First-principles data

Calculations on fluorite calcium fluoride (+3% biaxial strain in (110), no Poisson relaxation) with LDA yield a hole eff. mass (directional harmonic avg.) of 1.900 m0, a strain energy E_s of 15.12 meV atom⁻¹ and a mean in-plane stress σ_∥ (positive = tensile) of 5.830 GPa.

Calculations on TiTaCo6 (Fm-3m) with GGA-PBEsol yield an isotropic Poisson ratio (VRH) of 0.274, a v_L (polycrystal) of 6.397 km s⁻¹, an isotropic aggregate V_S of 3.568 km s⁻¹ and a Debye temperature derived from elastic moduli of 527.8 K.

With vdW-DF-C09, we obtain for LiNbIrTl (F-43m) an average electron effective mass of 0.34 m0.

With HSE06, we obtain for In₄Al₂P₃As₃ (No. 156) (in the In₄Ga₂P₃As₃ lattice) a calculated E_g^dir of 1.333 eV.

Calculations on Ac₂NOCl (No. 156) with SevenNet-l3i5 (machine-learned potential) yield a volume of 23.7 Å³ per atom.

With GGA-PBEsol, we obtain for HgZn4S3Se2 (I-4m2) a ΔE_f of -0.63 eV atom⁻¹.

Experiment gives CrB2 (P6/mmm) a formation enthalpy of -125.4 kJ/mol (298 K). With HSE06, we obtain for AlB2-type chromium diboride (No. 191) a ΔE_f of -0.27 eV atom⁻¹.

With LDA, we obtain for IrBr₂I₂ (No. 65) a calculated bandgap energy of 0.00 eV.

Calculations on Mn2Al3Ga3 (C222) (+1.2% biaxial strain in the (001) plane) with r²SCAN yield a mean density of states in a window of roughly ±0.2 eV centred on E_F of 0.391 states/eV per atom, a spin polarization P close to the Fermi level of 22.82 % and a largest on-site spin moment of 2.569 μB.

Calculations on TlGaSSe (P3m1) with rev-vdW-DF2 yield a volume of 26.0 Å³ per atom.

With SOGGA11, we obtain for VCu₃ (No. 194) (remark: not the ground state) a volume of 13.5 Å³ per atom.

In the lab, unstrained HfO2 (monoclinic, P21/c) shows a band gap of 5.8 eV. Calculations on t-hafnium oxide (-1.6% strain applied along the [110] axis) with HSE06 yield a calculated bandgap energy of 6.33 eV.

Calculations on BaCoZnAl (R3m) with WC yield a mean density of states in a window of roughly ±0.2 eV centred on E_F of 0.811 states/eV per atom and a mean Fermi velocity ⟨v_F⟩ of 3.175 10⁵ m/s.

Calculations on N-niobium pentoxide (No. 12) with HSE06 (remark: doubtful: the result may have an error that comes from the set-up or the analysis) yield a maximum first-shell bond length around oxygen of 2.007 Å.

With r2SCAN+D3(BJ), we obtain for CI₂Se₄ (No. 33) (at 6 GPa) a hole eff. mass (directional harmonic avg.) of 1.390 m0.

With EAM (force field), we obtain for Co3CuAl3 (R3m) (+3% uniaxial strain along [0001]) (remark: doubtful: it relaxed to a cell whose proportions differ from the given one's by over 8%) a volume of 13.6 Å³ per atom.

With r²SCAN, we obtain for NiAg4Al5 (P3m1) a volume of 15.6 Å³ per atom.

In the lab, K2CuC2O6 (Fdd2) at ambient pressure shows a volume of 14.11 Å³/atom (diffraction). Calculations on K₂CuC₂O₆ (No. 43) (at 3 GPa) with GGA-PBEsol yield a volume of 12.9 Å³ per atom.

Calculations on Mn3Pd3Pt2Ni2 (P4mm) with HSE06 (remark: doubtful: it relaxed to a cell whose proportions differ from the given one's by over 8%) yield a mean density of states in a window of roughly ±0.2 eV centred on E_F of 0.316 states/eV per atom, a spin polarization P close to the Fermi level of -32.28 % and a largest on-site spin moment of 4.356 μB.

Calculations on SnSiO₄ (No. 65) with HSE06 yield a calculated bandgap energy of 4.02 eV.

Calculations on LuSb₂O₄Cl (No. 123) with SevenNet-l3i5 (machine-learned potential) yield a ΔE_f of -2.06 eV atom⁻¹.

Calculations on Au₂SnSb (No. 123) with optB88-vdW yield a B_0 of 75 GPa.

With GGA-PBEsol, we obtain for Cr5Fe (Cmmm) a mean density of states in a window of roughly ±0.2 eV centred on E_F of 1.023 states/eV per atom, a spin polarization P close to the Fermi level of 41.05 % and a largest on-site spin moment of 1.343 μB.

Calculations on V₂CrSi₆ (No. 21) (+3% biaxial strain in (100), no Poisson relaxation) with r²SCAN (remark: doubtful) yield a strain energy E_s of 32.80 meV atom⁻¹.